First-principles data

sudburyite (palladium antimonide) by r²SCAN => atomic volume 20.6 Å³/atom; vs experimental value: volume = 20.10 Å³/atom (diffraction)
L12 Pt3Sn [Pm-3m] by PW91 => density of electronic states g(E) within roughly 0.2 eV on either side of the Fermi level 0.291 states/eV per atom, mean Fermi speed 3.164 10⁵ m/s